Simulation summary

Q: What does DFT (PBE) give for CuCa2SbO4 (P4/mmm, no. 123) (P = 5 GPa)?
A: The unit-cell edge length a is 4.130 Å, the unit-cell edge length c is 6.209 Å, the mass density is 5.165 g/cm3, the mean nearest-neighbour (NN) spacing is 2.174 Å, the minimum first-shell distance around Sb is 2.065 Å and the longest Sb–X distance (X = first-shell neighbor) is 2.065 Å.

Task: estimate the DFT (PBEsol) result for Al3GaN4 (P3m1, no. 156) ([0001] axis strained by +1.6%, remaining dimensions unchanged).
Answer: theoretical band gap E_g 3.02 eV
In experiments on Al3GaN4 (alloy, P63mc), the band gap is 5.2 eV (film, doped, 295 K, photoluminescence).